Calculated properties

crystal & space group & system & method & remark & result & experimental value \\
\hline
B32 sodium thallide & - & +2% biaxial strain in the (110) plane & DFT (PBE) & - & mean atomic volume 29.1 Å³/atom & unstrained NaTl (Fd-3m): volume = 26.19 Å³/atom (diffraction) \\
MnLiNBr & #187 & at 4 GPa & r2SCAN meta-GGA & - & computed bandgap energy 0.00 eV & - \\
Zr$_2$PbBaO$_6$ & #121 & - & DFT-LDA & doubtful: it includes the strain energy of another functional's geometry & ΔE$_f$ -3.26 eV per atom & - \\
MgZn2Se3 & Imm2 & +3% uniaxial strain along [001] & DFT (PBEsol) & - & CBM effective mass 0.12 m_e & - \\
ReThB$_4$ & #65 & +2% biaxial strain in the (001) plane & DFT-LDA & - & density of states N(E) averaged over approximately E$_F$ ± 0.4 eV 0.305 states/eV per atom & - \\
lead metastannate & #38 & - & HSE06 hybrid DFT & - & computed lowest direct band-gap energy E$_{dir}$ 3.331 eV & PbSnO3 (Fd-3m): band gap = 2.8 eV (powder, UV-vis diffuse reflectance) \\
ordered SnSe$_{0.75}$S$_{0.75}$Te$_{0.5}$ & - & 2D sheet & PBE+D3(BJ) & - & density of states N(E) averaged over approximately E$_F$ ± 0.2 eV 0.227 states/eV per atom & - \\
Ba2RuNbO6 & P4/mmm & +3% biaxial strain in the (001) plane & r2SCAN meta-GGA & - & density of states N(E) averaged over approximately E$_F$ ± 0.2 eV 0.246 states/eV per atom; spin polarisation in the vicinity of the Fermi level -67.24 %; maximum spin magnetic moment on a single atom 1.045 μB & - \\
CdZnO2 & P3m1 & -2% biaxial strain in the (0001) plane & DFT (PBEsol) & - & strain energy per atom 5.162 meV atom⁻¹; direction-averaged in-plane stress σ$_{ip}$ (positive for tension) -2.952 GPa & - \\
ordered Mg$_{0.75}$Zn$_{0.25}$O & #221 & - & PBEsol+D3(BJ) & - & mean atomic volume 9.2 Å³/atom & - \\
Mo2S3Se & P3m1 & - & DFT-LDA & - & m$_h$* (harmonic average over directions) 0.794 m_e & - \\
B2 RhAl & Pm-3m & - & TPSS & - & average electron speed at the Fermi level 5.866 10⁵ m/s & - \\
SnZnTi$_2$ & #47 & at 1.5 GPa & PET-OMat-S (machine-learned potential) & - & wavenumber of the lowest-lying optical phonon at the Brillouin zone centre (negative if imaginary) 109.2 cm-1 & - \\
GaScO$_3$ & #161 & - & DFT (PBE) & - & computed lowest direct band-gap energy E$_{dir}$ 4.038 eV & - \\
bismuth antimonide & #160 & - & DFT (PBEsol) & - & mean atomic volume 32.1 Å³/atom & - \\
ZrCo$_2$Si$_2$ & #139 & +3% uniaxial strain along [001] & r2SCAN meta-GGA & - & density of states N(E) averaged over approximately E$_F$ ± 0.2 eV 0.420 states/eV per atom & - \\
CoNiB$_2$ & #31 & - & DFT (PBEsol) & - & density of states N(E) averaged over approximately E$_F$ ± 0.2 eV 0.456 states/eV per atom & - \\
Ga$_2$B$_3$N$_3$Sb$_2$ & #8 & - & PET-MAD-S 1.6 (machine-learned potential) & without LO-TO splitting & highest-frequency Γ mode without LO–TO splitting 1020 cm-1 & - \\
Al$_2$CoIr & #123 & +0.8% uniaxial strain along [100] & DFT (PBE) & - & computed bandgap energy 0.00 eV & - \\
ordered Hf$_{0.5}$Zr$_{0.5}$N & #123 & - & DFT (PBEsol) & - & ΔE$_f$ -1.97 eV per atom & - \\
Ni$_2$PdCo & #25 & - & DFT (PBEsol) & without LO-TO splitting & highest-frequency Γ mode without LO–TO splitting 279 cm-1 & - \\
ordered Mg$_{0.2}$Zn$_{0.8}$O & #160 & - & DFT (PBE) & - & ΔE$_f$ -1.69 eV per atom & - \\
Ge$_5$C$_7$ & #156 & -3% biaxial strain in the (0001) plane & rVV10 & - & density of states N(E) averaged over approximately E$_F$ ± 0.4 eV 0.145 states/eV per atom; strain energy per atom 27.01 meV atom⁻¹; direction-averaged in-plane stress σ$_{ip}$ (positive for tension) -12.59 GPa & - \\
Ta$_5$C$_2$N$_3$ & #166 & - & PET-OMat-S (machine-learned potential) & - & wavenumber of the lowest-lying optical phonon at the Brillouin zone centre (negative if imaginary) 53.83 cm-1 & - \\